## ZnS (space group P3m1, no. 156), +2% biaxial strain in the (11-20) plane, other dimensions held
DFT-r2SCAN results
remark: without LO-TO splitting
highest Γ-point phonon frequency: 326 1/cm
expt.: unstrained ZnS (F-43m): highest zone-centre phonon = 277.5 cm⁻¹ (16 K, Raman scattering)

## CaSnO3 (space group Cmcm), -1% uniaxial strain along [100]
r2SCAN0 results
calculated minimum direct band gap: 5.613 eV

## W5Mo4 (space group I4/mmm), at 2.5 GPa
MACE-MPA-0 (machine-learned potential) results
remark: without LO-TO splitting
highest Γ-point phonon frequency: 250 1/cm

## Au₅Ni (space group P4/mmm, no. 123)
DFT-HSE06 results
calculated E_gap: 0.00 eV

## KNaPb2Br6 (space group R3), +2.4% uniaxial strain along [1-100], other dimensions held
DFT-r2SCAN results
remark: without LO-TO splitting
highest Γ-point phonon frequency: 142 1/cm

## Pb₂CuZnO₄ (space group P4/mmm, no. 123)
PBEsol+U results
DOS within ~0.2 eV of EF: 0.103 states/eV per atom

## Y₃Sb₂Te (space group P3̄m1, no. 164)
PET-OMat-S (machine-learned potential) results
mean atomic volume: 29.8 Å^3/atom

## HfTiSe₂Te₂ (space group P3̄m1, no. 164), +1% uniaxial strain along [11-20]
BEEF-vdW results
mean atomic volume: 27.5 Å^3/atom

## MgZn3S3Se (space group Amm2)
PET-OMAD-S (machine-learned potential) results
mean atomic volume: 20.8 Å^3/atom

## AlVO₄ (space group F4̄3m, no. 216), +2% biaxial strain in the (001) plane, other dimensions held
DFT-HSE06 results
calculated E_gap: 4.90 eV

## Hg₅SSeTe₃ (space group R3m, no. 160), +2% uniaxial strain along [0001], other dimensions held
DFT-HSE06 results
calculated E_gap: 0.00 eV

## MgSc₂SeS₂Te (space group P1, no. 1)
DFT-PBEsol results
bulk modulus B0: 23 GPa

## Mo₄Cr (space group I4/m, no. 87)
DFT-PBEsol results
lowest Γ-point phonon frequency excluding acoustic modes (imaginary reported as negative): 170.0 1/cm

## 2H-TaSe₂ (space group P6₃/mmc, no. 194)
rVV10 results
mean atomic volume: 23.1 Å^3/atom
expt.: volume = 21.58 Å³/atom (diffraction)

## Na₂HgS₂ (space group I4/mmm, no. 139)
DFT-r2SCAN results
electron effective mass: 0.38 m0

## La₂Zn₃InAl₄ (space group Amm2, no. 38)
DFT-HSE06 results
DOS within ~0.2 eV of EF: 0.215 states/eV per atom

## VMo3N4 (space group P-6m2)
PBEsol+DMFT results
maximum long-time d-shell magnetic moment in the paramagnetic phase: 0.071 μ_B
largest instantaneous d-electron local moment: 1.671 μ_B
mass enhancement m*/m: 1.132

## BaCuSn (space group P-6m2), on the lattice of BaAuSn
OFR2 results
DOS within ~0.2 eV of EF: 0.707 states/eV per atom
mean Fermi velocity ⟨vF⟩: 3.945 10⁵ m/s

## Zr₃NiN (space group Cmcm, no. 63)
DFT-HSE06 results
calculated E_gap: 0.00 eV

## BaPtInSn₂ (space group Imm2, no. 44), -0.8% biaxial strain in the (001) plane
DFT-r2SCAN results
mean atomic volume: 26.9 Å^3/atom

## Ta3W2Mo (space group Cmm2)
DFT-PBEsol results
longitudinal sound velocity vl (polycrystalline): 4.712 km/s
vt (polycrystal): 2.329 km/s
Debye temperature (elastic): 305.8 K

## GeSi2 (space group C2/m)
DFT-HSE06 results
remark: doubtful: it includes the strain energy of another functional's geometry
formation energy per atom: 0.01 eV per atom

## MoN (space group P6₃/mmc, no. 194)
DFT-r2SCAN results
DOS within ~0.2 eV of EF: 0.355 states/eV per atom

## YZrB4 (space group P6/mmm)
RPA@r2SCAN results
formation energy per atom: -0.86 eV per atom

## Pb₄AsSbBr₂ (space group P2/m, no. 10)
DFT-HSE06 results
formation energy per atom: -0.43 eV per atom

## In₃GaN₂As₂ (space group Cm, no. 8), -0.5% biaxial strain in the (010) plane
DFT-PBEsol results
strain energy: 0.532 meV atom⁻¹
mean in-plane stress (negative in compression): -0.871 GPa

## SrSbBiO6 (space group P312)
DFT-r2SCAN results
ρ: 6.212 g cm⁻³
mean NN distance: 2.074 Å
a-axis length: 5.434 Å
cell length c: 5.375 Å
mean distance between the bismuth site and the 6 closest atoms: 2.107 Å

## Na₂HgTe₂ (space group P2₁/m, no. 11)
DFT-PBEsol results
formation energy per atom: -0.47 eV per atom

## YAsO₂S (space group P3m1, no. 156)
DFT-PBEsol results
harmonic mean of the directional hole effective masses: 0.753 m0

## CuPt₃ (space group P4/mmm, no. 123)
DFT-PBEsol results
mean atomic volume: 14.1 Å^3/atom

## Rb2TlAsO4 (space group Imm2)
DFT-r2SCAN results
remark: doubtful
electron effective mass: 0.74 m0

## PbCd2SeS2 (space group Cm)
DFT-r2SCAN results
harmonic mean of the directional hole effective masses: 1.231 m0
ω_max(Γ) of the simulation cell: 286.1 1/cm